C6H5O7PSSn2 (P-1): theory against experiment

Volume
- calculated, r2SCAN+rVV10: 12.45 Å³/atom
- expt.: 12.98 Å³/atom (293 K, diffraction)